Crystal & Symmetry & Case & Functional & Remark & Result & experimental value \\
\hline
NS$_2$ & Im$\bar{3}$ & - & r²SCAN+D3(BJ) & - & atomic volume 21 Å^3/atom & - \\
Ag$_2$HfSO$_6$ & Fm$\bar{3}$m & external pressure of 5 GPa & hybrid DFT (HSE06) & - & unit-cell parameter a 7.403 Å; calculated density 8.550 g/cm³; average nearest-neighbour interatomic distance 1.885 Å; shortest Hf–neighbor distance in the first coordination shell 2.052 Å; distance from Hf to its farthest first-shell neighbor 2.052 Å; volumetric strain -2.103 % & - \\
SnGeSi$_7$C$_3$ & Cm & (001) biaxial strain, ε = -4.5% & DFT (r2SCAN) & - & density of electronic states g(E) within roughly 0.4 eV on either side of the Fermi level 0.164 states/eV per atom; strain-induced change in total energy 46.84 meV per atom; mean in-plane normal stress in the tension-positive convention -11.47 GPa & - \\
FeIn4 & Im-3m & - & PBEsol+SOC & - & total magnetic moment per atom 0.4 Bohr magnetons per atom & - \\
AgCuSeO$_4$ & I$\bar{4}$ & - & DFT-PBEsol & - & atomic volume 14 Å^3/atom & - \\
ordered Cs$_{0.4}$Na$_{0.2}$Li$_{0.4}$Br & P1 & - & DFT-PBEsol & - & unit-cell parameter a 4.461 Å; unit-cell parameter b 8.086 Å; c lattice constant 10.06 Å; calculated density 3.583 g/cm³; average nearest-neighbour interatomic distance 2.820 Å; shortest Cs–neighbor distance in the first coordination shell 3.492 Å & - \\
F (fluorine) & R$\bar{3}$m & - & HSE06+D3 & doubtful: two programs disagree under rVV10 & atomic volume 16 Å^3/atom & - \\
Cd$_2$HgO$_3$ & Imm2 & - & MACE-MPA-0 (machine-learned potential) & - & ΔH$_f$ -0.9 eV/atom & - \\
HfMo$_2$ & Fd$\bar{3}$m & - & DFT-PBEsol & - & atomic volume 18 Å^3/atom & volume 17.93 Å³/atom (diffraction) \\
Ag3Ir2Co5 & P3m1 & - & v2-sregTM & - & computed E$_g$ 0.0 eV & - \\
AuCd2InS4 & I-42m & - & DFT-PBEsol & - & atomic volume 24 Å^3/atom & - \\
Fe$_5$Pt$_4$Pd & Pmmm & - & DFT-PBEsol & - & ΔH$_f$ -0.2 eV/atom & - \\
CaSc$_2$O$_4$ (calcium scandate) & Pnma & external pressure of 10 GPa & DFT (r2SCAN) & - & atomic volume 11 Å^3/atom & CaSc2O4 (Pnma) at ambient pressure: volume 12.20 Å³/atom (diffraction) \\
Sc2Ni6B & Fm-3m & +2.4% uniaxial strain along [110] & rMS-RPBEl & - & computed E$_g$ 0.0 eV & - \\
BiTe & P63/mmc & - & optB86b-vdW & doubtful: it includes the strain energy of another functional's geometry & ΔE relative to the B1 phase 48.01 meV per atom & - \\
PN2Cl5 & P1 & - & PET-MAD-S 1.6+D3(BJ) (machine-learned potential) & - & atomic volume 26 Å^3/atom & - \\